Formula  Symmetry  System  measured  Method  Remark  Result
V3Ir5C2  P4/mbm  -  -  GGA-PBE  -  energy of formation 0.14 eV per atom
PtPb₃Se₂Te₂  Pm  -  -  r2SCANh  -  calculated smallest direct gap 0.897 eV
BaCu₃Ga₄  P4/mmm  -  -  r²SCAN  -  density of states within about 0.2 eV of the Fermi level 0.428 states/eV per atom
Al₃PAs₂  Imm2  at the lattice parameters of Ga₃PAs₂  -  B3LYP  -  calculated smallest direct gap 2.941 eV
ordered GeSe₀.₄Te₀.₆  R3̄m  under 1 GPa pressure  -  LDA  -  calculated band gap 0.17 eV
ordered Mg₀.₂₅Cd₀.₇₅S₀.₃₇₅Se₀.₆₂₅  Cm  under biaxial strain of -1% in the (001) plane  -  r²SCAN  -  volume 26.7 Å³ per atom
rhombohedral Ba₂BiTaO₆  -  -  -  r2SCAN+rVV10  -  volume 15.6 Å³ per atom
cubic TiS₂  -  under biaxial strain of +0.75% in the (001) plane  unstrained TiS2 (C2/m): volume = 39.12 Å³/atom (diffraction)  GGA-PBEsol  -  volume 18.7 Å³ per atom
GeSb₂Se₂Te₂  -  sheet, in-plane εxx = εyy = +1.5%  -  RPBE  doubtful  ionization potential 5.71 eV
ordered HgSe₀.₁₂₅S₀.₅Te₀.₃₇₅  Cmm2  -  -  PET-OMat-S (machine-learned potential)  -  lowest optical phonon at the zone centre (negative if imaginary) -90.18 cm⁻¹
BaSc₂TiO₆  R32  -  -  GGA-PBE  -  energy of formation -3.04 eV per atom
InAlAsN  Pmm2  under biaxial strain of -0.75% in the (001) plane  -  GGA-PBE  doubtful: the k-mesh, or the interpolation on it, may be too coarse  density of states within about 0.2 eV of the Fermi level 0.271 states/eV per atom
BaSr₂Hf₃O₉  P4/mmm  -  -  r²SCAN  -  volume 14.0 Å³ per atom
ordered Hf₀.₅Ti₀.₅WO₄  Cmmm  uniaxial strain ∥ [001]: +1%, transverse dimensions constant  -  r2SCAN+rVV10  -  density of states within about 0.4 eV of the Fermi level 0.382 states/eV per atom
Co₃In₂  R3̄m  -  -  GGA-PBE  -  energy of formation 0.10 eV per atom
wurtzite-stannite Cu₂ZnGeS₄  -  at the lattice parameters of Cu₂ZnSnS₄  -  GGA-PBEsol  -  mean distance to the nearest neighbour 2.303 Å; mean distance from the Ge site to its 4 nearest neighbours 2.294 Å